Computed values

CaMg2Sb2 (P-3m1) by r2SCAN meta-GGA → directionally averaged hole effective mass (harmonic mean) 0.254 m0
cubic Rb2Se, -2.25% biaxial (001) strain at constant perpendicular cell length by DFT (PBEsol) (remark: doubtful) → directionally averaged hole effective mass (harmonic mean) 2.149 m0
2H-SnS2 (P-3m1), -0.5% biaxial strain in the (0001) plane by PBE+D3(BJ) → directionally averaged hole effective mass (harmonic mean) 0.773 m0, Voigt–Reuss–Hill shear modulus 23.31 GPa, Young's modulus E in the Hill approximation 57.70 GPa, second-order elastic constant C11 130.6 GPa, second-order elastic constant C12 34.25 GPa
B1 ClLi, (001)-plane biaxial strain: +1.2% by DFT (PBE) (remark: doubtful) → directionally averaged hole effective mass (harmonic mean) 1.191 m0
BeZnS2 (P3m1) by DFT-LDA → directionally averaged hole effective mass (harmonic mean) 0.536 m0
AuGeSc (F-43m) by DFT (PBEsol) → directionally averaged hole effective mass (harmonic mean) 0.240 m0
CuInO2 (R-3m), in the CuRhO2 lattice by vdW-DF-cx (remark: doubtful) → directionally averaged hole effective mass (harmonic mean) 0.925 m0
cubic perovskite CdCsF3, (001)-plane biaxial strain: -1% by DFT-LDA (remark: doubtful) → directionally averaged hole effective mass (harmonic mean) 0.994 m0
Na3As-type Li3P by DFT (PBE) → directionally averaged hole effective mass (harmonic mean) 0.658 m0
CSi (P3m1) by DFT (PBE) → directionally averaged hole effective mass (harmonic mean) 0.572 m0 [measured: CSi (α, hexagonal, P63mc): hole mass = 1 m_e]
Al2As2InP (I-4m2) by DFT (PBEsol) → directionally averaged hole effective mass (harmonic mean) 0.202 m0, Voigt–Reuss–Hill shear modulus 35.71 GPa, Young's modulus E in the Hill approximation 91.73 GPa, second-order elastic constant C11 127.3 GPa, second-order elastic constant C12 32.35 GPa
cubic BP, +2.4% biaxial (001) strain at constant perpendicular cell length by PBEsol+D3(BJ) → directionally averaged hole effective mass (harmonic mean) 0.265 m0, energy relative to the unstrained structure 16.79 meV per atom, average in-plane normal stress (+ tensile, − compressive) 9.590 GPa
N2SiZn (R3m), (0001)-plane biaxial strain: -1.5% by r2SCAN+D4 → directionally averaged hole effective mass (harmonic mean) 0.718 m0, energy relative to the unstrained structure 6.861 meV per atom, average in-plane normal stress (+ tensile, − compressive) -6.933 GPa
GaAlO3 (R3m) by r2SCAN+D3(BJ) → directionally averaged hole effective mass (harmonic mean) 0.903 m0
ordered Cd0.5Zn0.5Te (P-4m2) by WC → directionally averaged hole effective mass (harmonic mean) 0.153 m0
AlAs3GaIn (Imm2) by MS2 → directionally averaged hole effective mass (harmonic mean) 0.150 m0
Al5BN6 (P31m) by DFT (PBEsol) → directionally averaged hole effective mass (harmonic mean) 0.699 m0, Voigt–Reuss–Hill shear modulus 134.5 GPa, Young's modulus E in the Hill approximation 335.6 GPa, maximum zone-centre vibrational frequency of the computational cell 814.5 cm-1, mixing energy relative to AlN and BN in the P63mc structure 108.6 meV per atom, ν (Hill average) 0.248
AlBPSb (P3m1) by DFT-LDA → directionally averaged hole effective mass (harmonic mean) 0.278 m0
zinc-blende SiGe (F-43m) by DFT (PBEsol) → directionally averaged hole effective mass (harmonic mean) 0.147 m0, Voigt–Reuss–Hill shear modulus 57.33 GPa, Young's modulus E in the Hill approximation 139.2 GPa, second-order elastic constant C11 138.2 GPa, second-order elastic constant C12 52.51 GPa
B2GaN2P (P3m1) by r2SCAN+SOC → directionally averaged hole effective mass (harmonic mean) 0.378 m0
KTe2Y (R-3m) by DFT-LDA → directionally averaged hole effective mass (harmonic mean) 0.295 m0
In2N3Sc (P-3m1) by DFT (PBE) → directionally averaged hole effective mass (harmonic mean) 0.421 m0
w-AlN by DFT-LDA → directionally averaged hole effective mass (harmonic mean) 0.675 m0
BGaNP (P3m1), (0001)-plane biaxial strain: -3% by r2SCAN meta-GGA → directionally averaged hole effective mass (harmonic mean) 0.385 m0, energy relative to the unstrained structure 31.44 meV per atom, average in-plane normal stress (+ tensile, − compressive) -14.84 GPa
ceria (CeO2) by WC+SOC → directionally averaged hole effective mass (harmonic mean) 1.401 m0
Cd2MgS3 (I-4m2) by DFT (PBEsol) → directionally averaged hole effective mass (harmonic mean) 0.413 m0
wurtzite OZn (P63mc), 6 GPa by DFT (PBEsol) → directionally averaged hole effective mass (harmonic mean) 0.435 m0, Voigt–Reuss–Hill shear modulus 34.24 GPa, Young's modulus E in the Hill approximation 96.37 GPa, second-order elastic constant C11 221.4 GPa, second-order elastic constant C12 156.3 GPa [measured: OZn (P63mc) at ambient pressure: Young's modulus = 127 GPa (ceramic, 298 K, extrapolated to zero porosity), C11 = 209.7 GPa (single crystal), C12 = 121.1 GPa (single crystal, 300 K); OZn (wurtzite, P63mc) at ambient pressure: hole mass = 0.59 m_e (single value); OZn (zincite, P63mc) at ambient pressure: shear modulus = 44.2 GPa (polycrystal, 298 K, 99% dense, ultrasonic interferometry)]
B2NP (P3m1) by r2SCAN meta-GGA → directionally averaged hole effective mass (harmonic mean) 0.301 m0
half-Heusler NiSnTi by r2SCAN meta-GGA → directionally averaged hole effective mass (harmonic mean) 0.856 m0
hexagonal K3Sb by DFT (PBE) (remark: doubtful) → directionally averaged hole effective mass (harmonic mean) 1.482 m0
rock-salt SSr, under +1.5% shear between [001] and [110] by PBE+SOC → directionally averaged hole effective mass (harmonic mean) 0.540 m0
ordered In0.25Al0.75Sb (R3m) by DFT (PBEsol) → directionally averaged hole effective mass (harmonic mean) 0.138 m0, Voigt–Reuss–Hill shear modulus 26.46 GPa, Young's modulus E in the Hill approximation 67.63 GPa, second-order elastic constant C11 90.62 GPa, second-order elastic constant C12 33.13 GPa